DFT results

K [Fm-3m] by DFT-PBEsol -> volume 61.2 Å³ per atom; vs measured: K (Im-3m): volume 71.77 Å³/atom (66 K, diffraction)
Ba2LaRuO6 [C2/m] by PBE0 -> calculated band gap 3.00 eV
cubic niobium nitride by DFT-PBE -> volume 10.9 Å³ per atom; vs measured: volume 10.50 Å³/atom (diffraction)
Ag5PS4I2 [Amm2, No. 38], +2% biaxial strain in the (001) plane by DFT-PBEsol -> energy relative to the unstrained cell 2.947 meV/atom, mean in-plane stress, positive in tension 1.031 GPa
β-NaS [P63/mmc], at 4 GPa by SevenNet-l3i5 (machine-learned potential) -> volume 19.9 Å³ per atom; vs measured: NaS (R-3m) at ambient pressure: volume 26.23 Å³/atom (diffraction)
TaWN2 [P3m1, No. 156] by DFT-PBEsol -> formation energy -0.49 eV per atom
MnCuBa2F9 [P21, No. 4] by DFT (r2SCAN) -> largest spin moment on one atom 3.740 μB
TiPdS4 [P2/m] by HSEsol (remark: doubtful: the step to a band edge, which was taken from another method's bands, may not hold here) -> calculated smallest direct gap 0.772 eV
CuAgO [Cmme, No. 67], +3.6% uniaxial strain along [001] by DFT-PBE (remark: without LO-TO splitting) -> highest zone-center phonon 650 cm⁻¹
Al2PSb [P-4m2], -2.4% uniaxial strain along [100] by PW91 -> calculated smallest direct gap 0.493 eV
InGaSe2 [P-6m2], on the lattice of InGaS2 by HSE06@PBE -> calculated band gap 1.30 eV
sodium fluoride [F-43m, No. 216] by PET-MAD-S 1.6 (machine-learned potential) -> formation energy -2.83 eV per atom; vs measured: NaF (villiaumite, Fm-3m): formation enthalpy -573.6 kJ/mol, or -2.972 eV/atom (298 K)
MoWZr2N4 [Cm, No. 8], -1% biaxial strain in the (001) plane by DFT (r2SCAN) -> volume 11.0 Å³ per atom
Nb2ScLaO8 [I-4, No. 82], +3% uniaxial strain along [001] by DFT-PBEsol -> volume 12.4 Å³ per atom
titanium nitride, -1% uniaxial strain along [001] by rSCAN -> density of states within about 0.2 eV of the Fermi level 0.402 states/eV per atom, mean Fermi velocity 7.380 10⁵ m/s, energy relative to the unstrained cell 1.885 meV/atom, uniaxial stress, positive in tension -6.168 GPa
ordered Sn0.1Ge0.9 [Imm2, No. 44], +0.75% uniaxial strain along [100] by DFT-PBEsol -> longest distance from Ge to its first shell of neighbours 2.630 Å, mean transverse strain -0.173 %